First-principles data

Within AM05, B2 RhAl (No. 221) (+2% equibiaxial strain in (110), other strain components zero) is found to have a calculated band gap of 0.00 eV.

Within SevenNet-l3i5 (machine-learned potential), RuNb₃CrN₅ (No. 44) is found to have a formation energy of -0.52 eV per atom.

Within SevenNet-0 (machine-learned potential), Pt₂Cu₄Al₉ (No. 164) is found to have a lowest optical phonon at the zone centre (negative if imaginary) of 40.14 cm⁻¹.

Within MACE-MPA-0 (machine-learned potential), Ni₇GeAs₂ (No. 139) (remark: without LO-TO splitting) is found to have a highest zone-center phonon frequency of 269 cm⁻¹.

Experiment gives UAsTe (I4/mmm) an ordered moment of 1.59 μB (for U, 4.2 K, neutron powder diffraction). UAsTe (No. 129) was studied in PBEsol, where its elastic constant C13 equals 63.12 GPa, its elastic constant C33 equals 104.5 GPa, its elastic constant C44 equals 39.83 GPa, its largest spin moment on one atom equals 2.018 μB, its Poisson's ratio (Hill average) equals 0.298 and its longitudinal speed of sound in a polycrystal equals 3.651 km/s.

Within MS0, Nb₅CoSi₂ (No. 115) is found to have a density of states within about 0.2 eV of the Fermi level of 0.636 states/eV per atom.

Within r2SCANh, Na2PtC6N6 (P-31m) (+1.5% biaxial strain in the (0001) plane, other dimensions held) is found to have a calculated smallest direct gap of 6.864 eV.

Within LDA, Mn₃Co₃Ni₂ (No. 71) is found to have a net magnetic moment of 1.47 μB per atom.

Within HSE06, LaSc₃Co₄Ge₂Si₂ (No. 107) (-2% (001) biaxial strain) (remark: doubtful: the gap is so narrow that the bands may be crossed or inverted) is found to have a calculated band gap of 0.13 eV.

AgCdPS₄ (No. 82) was studied in r2SCAN+D3(BJ), where its mean electron effective mass equals 0.29 electron masses.

A 2D sheet of In₃GaTe₄ (uniaxial Δa/a0 = +0.75%, with a the shortest lattice vector) was studied in PBEsol, where its mean electron effective mass equals 0.18 electron masses.

C₁₂H₄F₄Cl₂Se₂ (No. 2) (-1.5% uniaxial deformation along [010]) was studied in PET-MAD-S 1.6+D3(BJ) (machine-learned potential), where its volume equals 13.4 Å³ per atom.

Within PET-OMat-S (machine-learned potential), Tl₂WBr₆ (No. 225) is found to have a volume of 33.1 Å³ per atom.

YInIr₂O₇ (No. 74) was studied in r2SCAN+rVV10, where its volume equals 11.5 Å³ per atom.

PdSiTe (No. 29) (+2% (100) biaxial strain) was studied in HSE06 (remark: doubtful: the average over energy may be far from the value at the Fermi level itself, and can even change the other way), where its density of states within about 0.4 eV of the Fermi level equals 0.143 states/eV per atom.

Pt3Ni4Cu (I4/mmm) (at 15 GPa) was studied in PBEsol, where its lattice constant a equals 3.680 Å, its lattice constant c equals 13.82 Å, its density equals 15.68 g/cm³, its mean distance to the nearest neighbour equals 2.508 Å, its shortest distance from Cu to its first shell of neighbours equals 2.495 Å and its longest distance from Cu to its first shell of neighbours equals 2.602 Å.

Within MS-B86bl, MgRuIrSn (No. 216) is found to have a density of states within about 0.2 eV of the Fermi level of 0.339 states/eV per atom and a mean Fermi velocity of 7.589 10⁵ m/s.

In the lab, unstrained MgSe (rock salt, Fm-3m) shows a refractive index of 2.44 (at 589 nm). zinc-blende MgSe (-1.5% (001) biaxial strain) was studied in HSE06+BSE, where its reflectance at 589 nm equals 17.57 % and its refractive index at 589 nm equals 2.444.

Within GFN1-xTB (tight binding), brookite TiO₂ (No. 61) (+1.12% shear deformation between [001] and [010]) is found to have an energy relative to the unstrained cell of 0.230 meV/atom and a shear stress of 0.706 GPa.

Within PBEsol, Li₃CuI₄ (No. 38) is found to have a static dielectric constant of 5.5.

Mg₂RuH₆ (No. 225) (6 GPa) was studied in WC, where its calculated band gap equals 3.07 eV.

Within PBEsol, Hg₅ZnSe₅Te (No. 25) is found to have a volume of 28.8 Å³ per atom.

FeI3 (C2/m) was studied in optB86b-vdW, where its largest spin moment on one atom equals 3.457 μB.

C₈H₈BrNS₂ (No. 4) was studied in r2SCAN+D3(BJ), where its mean electron effective mass equals 2.38 electron masses.

Within PBEsol, Co₂Ti₃Al₃ (No. 123) is found to have a density of states within about 0.2 eV of the Fermi level of 0.704 states/eV per atom.

Within LDA, Y₆Al₂CN (No. 123) (remark: doubtful: it includes the strain energy of another functional's geometry) is found to have a formation energy of -0.78 eV per atom.

Ti4CrN4 (I4/m) (+1.2% biaxial strain in the (001) plane) was studied in HISS (remark: doubtful), where its energy relative to the unstrained cell equals 4.018 meV/atom and its mean in-plane stress, positive in tension equals 5.226 GPa.

Within PET-OMat-S (machine-learned potential), Cr₄VN₃ (No. 194) is found to have a volume of 9.9 Å³ per atom.

Within PET-OMat-S (machine-learned potential), Nb2WMo (P4/mmm) is found to have a bulk modulus of 220 GPa.

Within PBEsol, CrRh₆Ru (No. 123) is found to have a bulk modulus of 284 GPa.

Fe₆BN₂ (No. 162) (15 GPa) was studied in PBEsol+DMFT, where its largest lasting moment of a d shell in the paramagnet equals 0.853 μB, its largest instantaneous moment of a d shell equals 1.951 μB and its mass enhancement of the quasiparticles equals 2.164.

Within PBEsol, WAlS₄ (No. 65) is found to have a lowest optical phonon at the zone centre (negative if imaginary) of -137.2 cm⁻¹.